Formula; Symmetry; Case; expt.; Theory; Result
SrIn₂As₂; R-3m; temperature: 300; -; Boltzmann equation in r2SCAN; "average relative linewidth ⟨Γ/ω⟩ at 300 K from the r2SCAN phonon Boltzmann equation 1.00 %; ratio of coherence conductivity κ_c to total lattice thermal conductivity κ_L at 300 K (BTE with the r2SCAN functional) 1.39 %"
Mn₆Ni₁₆As₇; Fm-3m; -; volume = 12.77 Å³/atom (diffraction); r2SCAN; cell volume per atom 12.3 A^3/atom
U₂Co₃Si(10-10) surface; P6₃/mmc; -; -; r2SCAN; surface formation energy 2.25 J/m^2
Cd₄TeSeS₂; I-4; -; -; r2SCAN+rVV10; calculated band-gap energy 1.17 eV
HfCuSiAs; P4/nmm; -; -; r2SCAN; "As EFG V_zz 12.03 10²¹ V/m²; η_Q(As) 0.00; ⁷⁵As NQR frequency 45.2 MHz; ⁷⁵As quadrupole coupling constant 90.5 MHz"
Cs3KHg2F9; P-3m1; -; -; r2SCAN+rVV10, from the Fermi surface; ⟨ħω_p⟩ 0.57 eV
Ca₃UO₆; P2₁/c; -; -; HSE06; magnetic moment per atom 0.00 μ_B/atom
CaHgO₂; R-3m; -; -; r2SCANh; magnetic moment per atom 0.00 μ_B/atom
Ag₂MgSiS₄; Pc; -; -; r2SCAN+rVV10; ε(0) 7.5
Sr₃N₂; Ia-3; -; -; r2SCAN with the gap of HSE06, with independent particles; maximum principal index of refraction at λ = 1550 nm 2.43
chalcopyrite LiAlTe₂; -; -; -; r2SCAN; max. principal κ_L (300 K, BTE, r2SCAN) 8.60 W m-1 K-1
RhP3; Im-3; -; -; r2SCAN; formation energy from the elements -0.67 eV/atom